DFT results

## AgRbS [P4/nmm, tetragonal], lattice parameters set to RbNaS values
PBEsol+D3(BJ) results
effective mass of electrons: 0.18 m_e

## Pd4InGe [P-6m2]
DFT-PBE results
density: 10.45 g/cm^3
average nearest-neighbor distance: 2.645 angstrom
lattice parameter a: 4.472 angstrom
lattice parameter c: 5.625 angstrom
average distance from the Pd site to its first coordination shell: 2.877 angstrom

## W2AlN [P63/mmc]
DFT-PBEsol results
density: 13.42 g/cm^3
average nearest-neighbor distance: 2.321 angstrom
lattice parameter a: 2.811 angstrom
lattice parameter c: 14.78 angstrom
mean bond length between the W site and its 3 nearest neighbours: 2.168 angstrom

## Cu₃SbSe₄ [R3m, rhombohedral]
revTPSS results
DOS near EF (about ±0.2 eV): 0.590 states/eV per atom

## ordered Ge₁.₅Si₁.₅N₄ [R3, rhombohedral], uniaxial strain ε = -1.2% along [0001]
DFT-PBEsol results
E_strain: 2.023 meV atom⁻¹
uniaxial tensile stress (negative in compression): -5.094 GPa

## NiFe₄ [Fmmm, orthorhombic]
MACE-MPA-0 (machine-learned potential) results
lowest zone-center optical phonon frequency (negative if imaginary): 61.71 cm⁻¹

## Mo₃TiSe₄Te₄ [Pm, monoclinic]
rev-vdW-DF2 results
lattice parameter a: 6.181 angstrom
lattice parameter b: 3.437 angstrom
lattice parameter c: 13.36 angstrom
density: 6.881 g/cm^3
average nearest-neighbor distance: 2.613 angstrom
β angle of the conventional unit cell: 98.77 deg

## cubic elpasolite VKRb₂F₆, uniaxial strain ε = -2.4% along [111]
DFT-PBEsol results
net magnetization: 0.20 μB per atom

## LaBiAl2O6 [P42/mcm]
SevenNet-l3i5+D3(BJ) (machine-learned potential) results
ΔHf: -2.80 eV/atom

## ordered Sn₀.₂Si₀.₈ [R3m, rhombohedral], (0001) plane strained biaxially by +1.5%
GFN1-xTB (tight binding) results
E_strain: 4.769 meV atom⁻¹
average in-plane normal stress (+ tensile, − compressive): 2.088 GPa

## Ni₂CoMn [Pmmm, orthorhombic], uniaxial strain ε = +0.5% along [100]
DFT-PBEsol results
net magnetization: 0.00 μB per atom

## PdSeS [P2₁/c, monoclinic]
rev-vdW-DF2 results
shortest S nearest-neighbour distance: 2.131 angstrom
maximum first-shell S–neighbour separation r_max: 2.374 angstrom

## Cd₃NiY₁₀ [P6₃/mmc, hexagonal]
DFT-PBE results
atomic volume: 28.2 Å3/atom

## ordered BaZr₀.₅Ti₀.₅O₃ [Pmm2, orthorhombic], (010) plane strained biaxially by +1%
rigid-ion Morse (force field) results
remark: doubtful
atomic volume: 14.0 Å3/atom

## Ag₃Ni₃Mo₂ [Pm, monoclinic], +1.5% shear, axes [010] and [100]
DFT-PBEsol results
DOS near EF (about ±0.2 eV): 0.842 states/eV per atom
E_strain: 0.539 meV atom⁻¹
σ_shear: 0.823 GPa

## Al₄CuNi [P4/mmm, tetragonal]
DFT-PBE results
density: 4.021 g/cm^3
average nearest-neighbor distance: 2.477 angstrom
lattice parameter a: 4.137 angstrom
lattice parameter c: 5.554 angstrom
mean bond length between the Ni site and its 8 nearest neighbours: 2.470 angstrom

## trigonal magnesium bismuthide
DFT-PBE results
atomic volume: 28.7 Å3/atom

## RuRhAl2 [Fm-3m]
PET-MAD-S 1.6 (machine-learned potential) results
ΔE relative to P2/m: 0.60 meV atom⁻¹

## Bi2Sb2S3Se3 [R3m], at 1 GPa
PBE+D3(BJ) results
lattice parameter a: 3.996 angstrom
lattice parameter c: 54.76 angstrom
density: 6.544 g/cm^3
average nearest-neighbor distance: 2.777 angstrom
shortest Sb nearest-neighbour distance: 2.678 angstrom
maximum first-shell Sb–neighbour separation r_max: 2.960 angstrom

## GaAlAs2 [P3m1]
PBE+D2 results
atomic volume: 22.4 Å3/atom

## vanadium dioxide (VO₂) [I4₁/amd, tetragonal]
DFT-PBE results
density: 4.163 g/cm^3
average nearest-neighbor distance: 1.925 angstrom
lattice parameter a: 3.771 angstrom
lattice parameter c: 9.308 angstrom
mean bond length between the V site and its 6 nearest neighbours: 1.929 angstrom
measured: VO2 (P21/c): density 4.65 g/cm³

## In3GaSe4 [P3m1], -2% biaxial strain in the (0001) plane
PBE+D3(BJ) results
atomic volume: 27.4 Å3/atom

## Sn₂MgO₃, freestanding sheet, uniaxially strained by +2% along a shortest lattice vector
DFT-PBE results
remark: doubtful
harmonic average of the effective mass of holes over crystal directions: 6.563 m_e

## PbSbAsO₆ [P312, trigonal], (0001) plane strained biaxially by +2%
PET-MAD-S 1.6 (machine-learned potential) results
atomic volume: 14.1 Å3/atom

## ordered Mg₀.₅Zn₀.₅SiO₃ [Cm, monoclinic]
HSE06@PBE results
calculated bandgap energy: 5.61 eV

## RePbS₂Se₂ [P3m1, trigonal]
DFT-r2SCAN results
DOS near EF (about ±0.2 eV): 0.756 states/eV per atom

## ordered Hf₀.₅Zr₀.₅NbO₄ [P-4m2, tetragonal], ε_biax = +3% in the (001) plane, all other strains zero
DFT (LDA) results
remark: doubtful
DOS near EF (about ±0.4 eV): 0.500 states/eV per atom

## ordered Mg₂Sn₀.₅Si₀.₅O₄ [P3m1, trigonal]
HSE06@PBE results
calculated bandgap energy: 4.74 eV

## B1 niobium carbide, (001) plane strained biaxially by +2.25%
DFT-PBE results
atomic volume: 11.6 Å3/atom
measured: unstrained NbC (Fm-3m): volume 11.16 Å³/atom (diffraction)

## YLuSi2O7 [C2]
rSCAN results
remark: doubtful: it includes the strain energy of another functional's geometry
ΔHf: -3.47 eV/atom

## CoNi3B2 [Fmm2], -1% uniaxial strain along [001]
DFT-PBEsol results
maximum first-shell Co–neighbour separation r_max: 2.678 angstrom
⟨ε⊥⟩: 0.304 %

## Hg₂Cd₄S₃Se₃ [P3m1, trigonal]
DFT-PBEsol results
atomic volume: 26.6 Å3/atom